Computed values

TcSb2O5 (C2/m) by DFT (r2SCAN) → largest atom-resolved magnetic moment 1.05 Bohr magnetons, saturation magnetic polarisation Js 0.00 T, energy change from FM to the most stable non-FM ordering -205 meV per magnetic atom
CoMnFeO4 (C2/c) by r²SCAN+U → largest atom-resolved magnetic moment 3.75 Bohr magnetons, saturation magnetic polarisation Js 0.31 T, energy change from FM to the most stable non-FM ordering -153 meV per magnetic atom
cobaltkieserite (CoSO4·H2O) by DFT-PBE → largest atom-resolved magnetic moment 2.50 Bohr magnetons, saturation magnetic polarisation Js 0.00 T, energy change from FM to the most stable non-FM ordering -19 meV per magnetic atom
MnFeSe2 (R3m) by DFT (r2SCAN) → largest atom-resolved magnetic moment 4.22 Bohr magnetons, saturation magnetic polarisation Js 0.00 T
CsTiBr3 (Cmcm) by DFT (r2SCAN) → largest atom-resolved magnetic moment 1.48 Bohr magnetons, saturation magnetic polarisation Js 0.00 T, energy change from FM to the most stable non-FM ordering -159 meV per magnetic atom
sodium ferrate (Fd-3m) by r²SCAN+U → largest atom-resolved magnetic moment 1.37 Bohr magnetons, saturation magnetic polarisation Js 0.00 T, energy change from FM to the most stable non-FM ordering -31 meV per magnetic atom
Ce3Si (Pm-3m) by DFT-PBE → largest atom-resolved magnetic moment 0.62 Bohr magnetons, saturation magnetic polarisation Js 0.26 T, magnitude of the spin polarization at the Fermi level 38 %, energy change from FM to the most stable non-FM ordering 6 meV per magnetic atom
LiMnGa2O5 (C2/m) by r²SCAN+U → largest atom-resolved magnetic moment 3.37 Bohr magnetons, saturation magnetic polarisation Js 0.00 T, energy change from FM to the most stable non-FM ordering -43 meV per magnetic atom
copper(II) chloride (Pnnm) by r²SCAN+rVV10 (remark: the magnetic order is undecided) → largest atom-resolved magnetic moment 0.58 Bohr magnetons, saturation magnetic polarisation Js 0.18 T, energy change from FM to the most stable non-FM ordering -0.2 meV per magnetic atom; vs measured: CuCl2 (monoclinic layered, C2/m): ordered moment = 0.5 μB (for Cu, 2 K, neutron powder diffraction)
FeCr2S4 (Fd-3m) by DFT-PBEsol → largest atom-resolved magnetic moment 2.67 Bohr magnetons, saturation magnetic polarisation Js 0.21 T, magnitude of the spin polarization at the Fermi level 89 %, energy change from FM to the most stable non-FM ordering -175 meV per magnetic atom; vs measured: ordered moment = 3.69 μB (for Fe, at 4 K, by neutron diffraction, on a powder), saturation moment per atom = 0.214 μB (spinel)
LiMnCrBr6 (R3) by DFT (r2SCAN) → largest atom-resolved magnetic moment 4.45 Bohr magnetons, saturation magnetic polarisation Js 0.00 T, energy change from FM to the most stable non-FM ordering -7 meV per magnetic atom
LiMn2AgAs2 (P4_222) by hybrid DFT (HSE06) → largest atom-resolved magnetic moment 4.37 Bohr magnetons, saturation magnetic polarisation Js 0.00 T
K2Ni3F9 (P-3m1) by DFT (r2SCAN) → largest atom-resolved magnetic moment 1.86 Bohr magnetons, saturation magnetic polarisation Js 0.00 T, magnitude of the spin polarization at the Fermi level 1 %, energy change from FM to the most stable non-FM ordering -33 meV per magnetic atom
LaCoIr3B4 (P2) by DFT (r2SCAN) → largest atom-resolved magnetic moment 0.55 Bohr magnetons, saturation magnetic polarisation Js 0.00 T, magnitude of the spin polarization at the Fermi level 0.0 %, energy change from FM to the most stable non-FM ordering -3 meV per magnetic atom
nickel carbodiimide (Pnnm) by DFT (r2SCAN) → largest atom-resolved magnetic moment 1.54 Bohr magnetons, saturation magnetic polarisation Js 0.00 T, energy change from FM to the most stable non-FM ordering -72 meV per magnetic atom
Cs2Mn4SnTe3 (Amm2) by r²SCAN+rVV10 → largest atom-resolved magnetic moment 4.19 Bohr magnetons, saturation magnetic polarisation Js 0.00 T, energy change from FM to the most stable non-FM ordering -306 meV per magnetic atom
LaAc2MnO (P4/mmm) by DFT (r2SCAN) (remark: the magnetic order is undecided) → largest atom-resolved magnetic moment 4.75 Bohr magnetons, saturation magnetic polarisation Js 0.32 T, magnitude of the spin polarization at the Fermi level 1 %, energy change from FM to the most stable non-FM ordering 4 meV per magnetic atom
Bi4Co3MnO12 (P4mm) by DFT (r2SCAN) → largest atom-resolved magnetic moment 2.85 Bohr magnetons, saturation magnetic polarisation Js 0.00 T, magnitude of the spin polarization at the Fermi level 100 %, energy change from FM to the most stable non-FM ordering -185 meV per magnetic atom
FeAu(CN)3 (Cm) by DFT (r2SCAN) → largest atom-resolved magnetic moment 1.70 Bohr magnetons, saturation magnetic polarisation Js 0.15 T, energy change from FM to the most stable non-FM ordering 4 meV per magnetic atom
CuNiO2 (C2/m) by DFT (r2SCAN) → largest atom-resolved magnetic moment 1.55 Bohr magnetons, saturation magnetic polarisation Js 0.00 T
WMnB (Pnma) by DFT (r2SCAN) → largest atom-resolved magnetic moment 1.92 Bohr magnetons, saturation magnetic polarisation Js 0.70 T, magnitude of the spin polarization at the Fermi level 12 %, energy change from FM to the most stable non-FM ordering 64 meV per magnetic atom
CeOsSi2 (Immm) by DFT-PBE → largest atom-resolved magnetic moment 0.31 Bohr magnetons, saturation magnetic polarisation Js 0.03 T, magnitude of the spin polarization at the Fermi level 23 %, energy change from FM to the most stable non-FM ordering 1 meV per magnetic atom
PtUTe (Imm2) by DFT-PBE → largest atom-resolved magnetic moment 2.49 Bohr magnetons, saturation magnetic polarisation Js 0.47 T, magnitude of the spin polarization at the Fermi level 87 %, energy change from FM to the most stable non-FM ordering 11 meV per magnetic atom
MgNiTc2O6 (R3) by r²SCAN+U → largest atom-resolved magnetic moment 1.67 Bohr magnetons, saturation magnetic polarisation Js 0.22 T, energy change from FM to the most stable non-FM ordering -166 meV per magnetic atom